Calculated properties

| Formula | Space group | Case | Functional | Remark | Result | experiment |
|---|---|---|---|---|---|---|
| Al3P2As | P3m1 | (11-20) surface, 9.9 Å film | hybrid DFT (HSE06) | - | computed bandgap energy 1.60 eV | - |
| 2H-LiNbS₂(101̄0) | - | 8.7 Å film | DFT (PBE) | - | work function Φ 4.30 eV | - |
| rhombohedral cobalt nickel titanium oxide (CoNiTi₂O₆) | R3 | - | rigid-ion Morse (force field) | not the ground state | arithmetic mean of the Voigt and Reuss shear moduli 77.44 GPa; isotropic Young's modulus in the Voigt–Reuss–Hill (VRH) scheme 201.0 GPa; maximum zone-centre phonon frequency ω_max of the modelled cell 795.8 cm-1; alloy formation enthalpy from the R3̄ parent compounds CoTiO₃ and NiTiO₃ 0.346 meV/atom; Poisson's ratio (Hill) 0.297; polycrystalline longitudinal sound velocity 7.409 km s⁻¹ | - |
| FeB-type MnB(001) | - | 4.1 Å film | DFT (r2SCAN) | doubtful: it includes the strain energy of another functional's geometry | specific surface energy 3.40 J m⁻² | - |
| tetragonal Ba₄F₄BrClI₂ | I4mm | - | SevenNet-l3i5 (machine-learned potential) | - | E_form -3.10 eV atom⁻¹ | - |
| rhombohedral Si₃C(112̄0) | R3m | 6.6 Å film | DFT (PBEsol) | - | work function Φ 4.81 eV | - |
| monoclinic Zr-Al compound ZrAl₃ | C2/m | Sn on the Al site (site 3 of 3), 1 in 24 | DFT (PBE) | - | energy of substitution 0.78 eV | - |
| tetragonal lanthanum palladium antimonide (LaPd₂Sb₂) | P4/nmm | (100)-oriented surface, 4.7 Å film | DFT (PBE) | - | average nearest-neighbor distance ⟨dNN⟩ 2.748 Å; z_max − z_min of the slab's atomic positions 3.154 Å; shortest interatomic distance d_min 2.687 Å | - |
| orthorhombic Nb-W-Mo compound NbWMo(010) | Fmm2 | 6.8 Å film | DFT (PBEsol) | - | average nearest-neighbor distance ⟨dNN⟩ 2.709 Å; z_max − z_min of the slab's atomic positions 4.593 Å; shortest interatomic distance d_min 2.672 Å | - |
| Hf2SnPbSi4O16 | Imm2 | - | DFT (PBEsol) | doubtful: it includes the strain energy of another functional's geometry | alloy formation enthalpy from the Cmm2 parent compounds HfSnSi₂O₈ and HfPbSi₂O₈ 2.015 meV/atom | - |
| wurtzite InP(101̄0) | - | 3.6 Å film | DFT (PBEsol) | - | computed minimum direct band gap 1.749 eV | InP (P63mc): band gap 1.42 eV (nanostructure, 300 K, photoluminescence) |
| orthorhombic tin germanide (SnGe₇) | Amm2 | neutral vacancy on the Ge sublattice (site 2 of 5), 32-atom cell, Sn-rich | DFT (PBE) | - | E_form 1.62 eV | - |
| HfSi2N4 | I-42d | - | DFT (PBEsol) | - | direction-averaged optical dielectric constant 6.504; isotropically averaged refractive index n(λ → ∞) 2.550; birefringence n∥ − n⊥ relative to the optic axis -0.117 | - |
| In2NSb | R3m | (11-20) surface, 3.9 Å film | DFT (PBE) | - | computed minimum direct band gap 1.224 eV | - |
| inverse Heusler Fe₂NiSi(110) | - | 7.9 Å film | DFT (PBE) | - | work function Φ 4.61 eV | - |
| monoclinic Zr₃S₄Se₂ | C2/m | - | PBE+D3(BJ) | - | atomic volume 22.7 A^3/atom | - |
| WC-type MoN | P6̄m2 | - | DFT (PBEsol) | - | density of states within about 0.2 eV of the Fermi energy 0.550 states/eV per atom; avg. Fermi velocity vF 6.224 10⁵ m/s | - |
| orthorhombic Au-Ag-Bi compound AuAg₉Bi₂ | Cmmm | - | DFT (r2SCAN) | - | density of states within about 0.4 eV of the Fermi energy 0.286 states/eV per atom | - |
| hexagonal TaNbSe₂Te₂ | P6̄m2 | In on the Nb site, 25% In | DFT (PBE) | - | density of states within about 0.4 eV of the Fermi energy 0.676 states/eV per atom | - |
| orthorhombic vanadium titanium oxide (VTiO₄) | Cmmm | (010)-oriented surface, 6.5 Å film | DFT (PBE) | - | IP 5.36 eV | - |
| tetragonal HfO₂(100) | - | 8.9 Å film | DFT (PBEsol) | - | IP 5.09 eV | - |
| D022 TaAl₃(100) | - | 3.9 Å film | DFT (PBEsol) | - | work function Φ 4.32 eV | TaAl3 (phase not stated): work function 3 eV (1500 K, approximate) |
| orthorhombic tantalum oxide (Ta₂O₅) | Cmmm | (010)-oriented surface, 19.5 Å film | DFT (r2SCAN) | - | electron affinity 4.49 eV | Ta2O5 (phase not stated): electron affinity 3.2 eV |
| tetragonal lead tin selenide (PbSn₄Se₅) | I4/mmm | (100)-oriented surface, 8.5 Å film | DFT (PBEsol) | - | average nearest-neighbor distance ⟨dNN⟩ 2.787 Å; z_max − z_min of the slab's atomic positions 6.472 Å; shortest interatomic distance d_min 2.772 Å | - |
| Ge3Si11 | Cm | neutral Ge vacancy (site 1 of 3), 56-atom cell, Ge-rich | DFT (PBE) | doubtful: it includes the strain energy of another functional's geometry | E_form 2.89 eV | - |
| TaW3C4 | Pm-3m | - | PET-OMAD-S (machine-learned potential) | - | atomic volume 10.4 A^3/atom | - |
| trigonal cadmium zinc oxide (CdZn₃O₄) | P3m1 | neutral vacancy on the Cd sublattice (site 2 of 2), 48-atom cell, from the pure elements | SevenNet-0 (machine-learned potential) | - | E_form 4.19 eV | - |
| monoclinic tantalum niobium phosphide (TaNbP₂) | Cm | neutral vacancy on the P sublattice (site 6 of 6), 36-atom cell, from the pure elements | DFT (PBEsol) | - | E_form 4.49 eV | - |
| Mn3Ti2NbP6 | P-31m | - | revTPSS | - | density of states within about 0.4 eV of the Fermi energy 0.646 states/eV per atom; DOS spin polarization near EF -20.03 %; maximum local spin moment 2.629 μB | - |
| TaMoS4 | P-6m2 | Sb substituting for Mo, 1 in 4 | SevenNet-l3i5 (machine-learned potential) | doubtful: it includes the strain energy of another functional's geometry | energy of substitution 3.95 eV | - |
| tetragonal potassium niobium oxide (K₃NbO₈) | I4̄2m | - | AM05 | - | computed max. energy gap near EF 2.669 eV; computed electronic gap between occupied and empty levels 2.669 eV | - |
| hexagonal Ta-Al compound TaAl(112̄0) | P6̄m2 | 7.3 Å film | DFT (r2SCAN) | - | density of states within about 0.2 eV of the Fermi energy 0.565 states/eV per atom | - |